{"formula": "Bi4O4IBr3", "sg": "Pm", "xc": "r2SCAN", "⟨ε_∞⟩": 6.018, "direction-averaged n(0)": 2.453}
{"formula": "Cs2ClBr", "sg": "R-3m", "xc": "PBEsol", "⟨ε_∞⟩": 2.470}
{"formula": "Na2BrCl", "sg": "P4/mmm", "xc": "PBE", "⟨ε_∞⟩": 2.655, "direction-averaged n(0)": 1.629, "birefringence Δn (n_e − n_o)": -0.003}
{"formula": "spinel MgRh2O4", "xc": "PBE", "remark": "doubtful", "⟨ε_∞⟩": 7.091}
{"formula": "tetragonal AgGaS2", "xc": "PBEsol", "remark": "doubtful", "⟨ε_∞⟩": 7.545, "direction-averaged n(0)": 2.747, "measured": "electronic permittivity 5.7 (chalcopyrite), refractive index 2.32 (chalcopyrite)"}
{"formula": "Na2LiN3C3O3", "sg": "Cm", "xc": "PBE", "⟨ε_∞⟩": 2.209, "direction-averaged n(0)": 1.486}
{"formula": "In2Ga3BAl2P8", "sg": "Pm", "xc": "PBEsol", "remark": "doubtful", "⟨ε_∞⟩": 10.74, "direction-averaged n(0)": 3.277}
{"formula": "Hf4TiSnSi2O16", "sg": "P-4m2", "xc": "LDA", "⟨ε_∞⟩": 4.409, "direction-averaged n(0)": 2.100, "birefringence Δn (n_e − n_o)": 0.134}
{"formula": "CaCd3F8 (calcium cadmium fluoride)", "sg": "Pm-3m", "xc": "PBE", "⟨ε_∞⟩": 2.686, "direction-averaged n(0)": 1.639, "birefringence Δn (n_e − n_o)": 0.000}
{"formula": "Si3GeO8", "sg": "P1", "xc": "PBEsol", "⟨ε_∞⟩": 2.143, "direction-averaged n(0)": 1.464}
{"formula": "Mg2CdZnO4 (magnesium cadmium zinc oxide)", "sg": "Amm2", "xc": "PBE+D3", "⟨ε_∞⟩": 3.825, "direction-averaged n(0)": 1.956}
{"formula": "Cs2KRbS6 (cesium potassium rubidium sulfide)", "sg": "Cm", "xc": "PBEsol", "⟨ε_∞⟩": 4.135, "direction-averaged n(0)": 2.034}
{"formula": "Cs2CdSeSO6", "sg": "R3m", "xc": "PBEsol", "⟨ε_∞⟩": 3.319, "direction-averaged n(0)": 1.822, "birefringence Δn (n_e − n_o)": -0.137}
{"formula": "BaSeO3", "sg": "P21/m", "xc": "PBEsol", "⟨ε_∞⟩": 3.525, "direction-averaged n(0)": 1.878}
{"formula": "ScInGaN3 (scandium indium gallium nitride)", "sg": "P3m1", "xc": "RPBE", "⟨ε_∞⟩": 9.185}
{"formula": "ZrTiSi2N4O2", "sg": "P1", "xc": "PBEsol", "⟨ε_∞⟩": 4.811, "direction-averaged n(0)": 2.193}
{"formula": "calcite-type InBO3", "sg": "R-3c", "xc": "PBE", "⟨ε_∞⟩": 3.688, "direction-averaged n(0)": 1.921, "birefringence Δn (n_e − n_o)": -0.140, "measured": "refractive index 1.8488 (in the basal plane, minimum-deviation prism)"}
{"formula": "Ba4TeSe3", "sg": "Pm-3m", "xc": "PBEsol", "⟨ε_∞⟩": 5.718, "direction-averaged n(0)": 2.391, "birefringence Δn (n_e − n_o)": 0.000}
{"formula": "elpasolite K2LiAlF6", "sg": "Fm-3m", "xc": "PBE+D2", "⟨ε_∞⟩": 2.054, "direction-averaged n(0)": 1.433, "birefringence Δn (n_e − n_o)": 0.000, "measured": "K2LiAlF6 (phase not stated): refractive index 1.39 (at 589 nm, least principal value)"}
{"formula": "InAlGaN3 (indium aluminum gallium nitride)", "sg": "Cc", "xc": "r²SCAN+D3(BJ)", "⟨ε_∞⟩": 5.455, "direction-averaged n(0)": 2.336}
{"formula": "rock-salt LiCl", "xc": "r²SCAN+D3(BJ)-ATM", "⟨ε_∞⟩": 2.858, "direction-averaged n(0)": 1.691, "birefringence Δn (n_e − n_o)": 0.000, "measured": "electronic permittivity 2.75, refractive index 1.662 (at 589 nm, 298 K)"}
{"formula": "RbKPtCl6 (rubidium potassium platinum chloride)", "sg": "F-43m", "xc": "PBE", "⟨ε_∞⟩": 3.331, "direction-averaged n(0)": 1.825, "birefringence Δn (n_e − n_o)": 0.000}
{"formula": "CeHfO4 (cerium hafnium oxide)", "sg": "P4/mmm", "xc": "PBEsol", "⟨ε_∞⟩": 6.669, "direction-averaged n(0)": 2.583}
{"formula": "Mg3CdZn2S6 (magnesium cadmium zinc sulfide)", "sg": "C2", "xc": "PBEsol", "⟨ε_∞⟩": 5.031, "direction-averaged n(0)": 2.243}